DFT results

We ran DFT (LDA) on alpha-CsPbI3 [Pm-3m] and found that its average volume per atom is 47 A^3/atom. Experimentally, CsPbI3 (Pnma) has a volume of 44.51 Å³/atom (295 K, diffraction).

We ran PET-OMat-S (machine-learned potential) on Cd₂ZnS₂Se [I-4m2, #119] (+0.5% (001) biaxial strain) (remark: without LO-TO splitting) and found that its highest phonon wavenumber at q = 0 (without LO–TO splitting) is 278 1/cm.

We ran SevenNet-0+D3(BJ) (machine-learned potential) on ordered Ba₀.₅Sr₀.₅ZrO₃ [P4/mmm, #123] and found that its average volume per atom is 15 A^3/atom.

We ran PET-OMat-S (machine-learned potential) on Zn4SnSiO8 [I-4] (-1.5% biaxial strain in the (110) plane) (remark: without LO-TO splitting) and found that its highest phonon wavenumber at q = 0 (without LO–TO splitting) is 843 1/cm.

When In₃PAsBi [Imm2, #44] is calculated with DFT (LDA), the theoretical band gap is 0.0 eV.

When rock-salt lithium chloride (under uniaxial strain of +0.8% in the [001] direction) is calculated with rSCAN, the theoretical Eg (direct) is 7.273 eV. When unstrained LiCl (NaCl structure, Fm-3m) is measured, the band gap is 9.5 eV (approximate value).

We ran PET-OMat-S (machine-learned potential) on W₆PtAg [Pm-3, #200] (remark: without LO-TO splitting) and found that its highest phonon wavenumber at q = 0 (without LO–TO splitting) is 227 1/cm.

When K₄ZnAs₂ [C222₁, #20] is calculated with DFT-r2SCAN, the theoretical Eg (direct) is 1.319 eV.

When MoReC2Te2 [P2/m] is calculated with LDA (VWN), the density of states N(E) averaged over approximately EF ± 0.2 eV is 0.474 states/eV per atom.

We ran DFT-PBE on LiAgClBr [P4/mmm, #123] (+1.2% (100) biaxial strain) (remark: without LO-TO splitting) and found that its highest phonon wavenumber at q = 0 (without LO–TO splitting) is 142 1/cm.

We ran DFT-PBE on GaAlNSb [Pmm2, #25] and found that its enthalpy of formation is -0.1 eV/atom.

We ran DFT-PBE on Li₈ZrO₆ [R-3, #148] (remark: without LO-TO splitting) and found that its highest phonon wavenumber at q = 0 (without LO–TO splitting) is 652 1/cm.